* orthorhombic Y2MoO6 (space group P212121, #19): G0W0 with the Bethe-Salpeter equation (from r²SCAN) computed Eg^opt (G0W0+BSE) 3.32 eV, lowest G₀W₀-BSE excitation energy at Q = 0 3.34 eV, computed exciton binding energy Eb accounted for in the optical band gap 1.04 eV
* triclinic C7H2N2S2F3 (space group P-1, #2): G0W0 with the Bethe-Salpeter equation (from r²SCAN) computed Eg^opt (G0W0+BSE) 1.99 eV, lowest G₀W₀-BSE excitation energy at Q = 0 2.01 eV, computed exciton binding energy Eb accounted for in the optical band gap 1.00 eV, Eb (lowest singlet exciton, G0W0 QP levels) 1.00 eV
* monoclinic Sr2Hf3O8 (space group C2/m, #12): G0W0 with the Bethe-Salpeter equation (from r²SCAN) (remark: estimated for the indirect exciton, with the direct one at 6.03 eV) computed Eg^opt (G0W0+BSE) 5.81 eV
* monoclinic Ga2Si2O7 (space group C2/c, #15): G0W0 with the Bethe-Salpeter equation (from r²SCAN) computed Eg^opt (G0W0+BSE) 6.71 eV, lowest G₀W₀-BSE excitation energy at Q = 0 6.71 eV, computed exciton binding energy Eb accounted for in the optical band gap 0.59 eV
* orthorhombic MgAl2GeN4 (space group Pmn21, #31): G0W0 with the Wannier-Mott model (from r²SCAN) (remark: with the binding by the Wannier-Mott model) computed Eg^opt (G0W0+BSE) 5.37 eV, lowest G₀W₀-BSE excitation energy at Q = 0 5.37 eV
* orthorhombic SnGeO4 (space group Cmmm, #65): G0W0 with the Wannier-Mott model (from r²SCAN) (remark: with the binding by the Wannier-Mott model) computed Eg^opt (G0W0+BSE) 3.35 eV, lowest G₀W₀-BSE excitation energy at Q = 0 3.35 eV
* tetragonal TiSn2O6 (space group P42/mnm, #136): G0W0 with the Bethe-Salpeter equation (from r²SCAN) computed Eg^opt (G0W0+BSE) 3.44 eV, lowest G₀W₀-BSE excitation energy at Q = 0 3.44 eV, computed exciton binding energy Eb accounted for in the optical band gap 0.50 eV
* cubic SrTe2 (space group Pa-3, #205): G0W0 with the Bethe-Salpeter equation (from r²SCAN) computed Eg^opt (G0W0+BSE) 2.36 eV, lowest G₀W₀-BSE excitation energy at Q = 0 2.40 eV, computed exciton binding energy Eb accounted for in the optical band gap 0.79 eV
* triclinic BaGa2GeS6 (BGGS) (space group P1, #1): G0W0 with the Bethe-Salpeter equation (from r²SCAN) computed Eg^opt (G0W0+BSE) 4.03 eV, lowest G₀W₀-BSE excitation energy at Q = 0 4.03 eV, computed exciton binding energy Eb accounted for in the optical band gap 0.39 eV; vs experiment: BaGa2GeS6 (trigonal, R3): band gap = 3.23 eV
* tetragonal GeSiO4 (space group I-4, #82): G0W0 with the Bethe-Salpeter equation (from r²SCAN) computed Eg^opt (G0W0+BSE) 7.32 eV, lowest G₀W₀-BSE excitation energy at Q = 0 7.40 eV, computed exciton binding energy Eb accounted for in the optical band gap 1.31 eV
* BaGa2GeSe6 (space group P1): G0W0 with the Wannier-Mott model (from r²SCAN) (remark: with the binding by the Wannier-Mott model) computed Eg^opt (G0W0+BSE) 3.22 eV, lowest G₀W₀-BSE excitation energy at Q = 0 3.22 eV; vs experiment: BaGa2GeSe6 (alloy, R3): band gap = 2.22 eV
* monoclinic GeSeS (space group P21/c, #14): G0W0 with the Bethe-Salpeter equation (from r²SCAN) (remark: estimated for the indirect exciton, with the direct one at 2.97 eV) computed Eg^opt (G0W0+BSE) 2.76 eV
* tetragonal Zn4BeS5 (space group I-4, #82): G0W0 with the Wannier-Mott model (from r²SCAN) (remark: with the binding by the Wannier-Mott model) computed Eg^opt (G0W0+BSE) 4.16 eV, lowest G₀W₀-BSE excitation energy at Q = 0 4.16 eV
* orthorhombic CdHfO3 (cadmium hafnate) (space group Pnma, #62): G0W0 with the Wannier-Mott model (from r²SCAN) (remark: with the binding by the Wannier-Mott model) computed Eg^opt (G0W0+BSE) 4.12 eV, lowest G₀W₀-BSE excitation energy at Q = 0 4.12 eV
* Zn3Al2S6 (space group R3): G0W0 with the Wannier-Mott model (from r²SCAN) (remark: with the binding by the Wannier-Mott model) computed Eg^opt (G0W0+BSE) 4.08 eV, lowest G₀W₀-BSE excitation energy at Q = 0 4.08 eV
* triclinic Hf7TiO16 (space group P1, #1): G0W0 with the Bethe-Salpeter equation (from r²SCAN) computed Eg^opt (G0W0+BSE) 4.25 eV, computed exciton binding energy Eb accounted for in the optical band gap 1.08 eV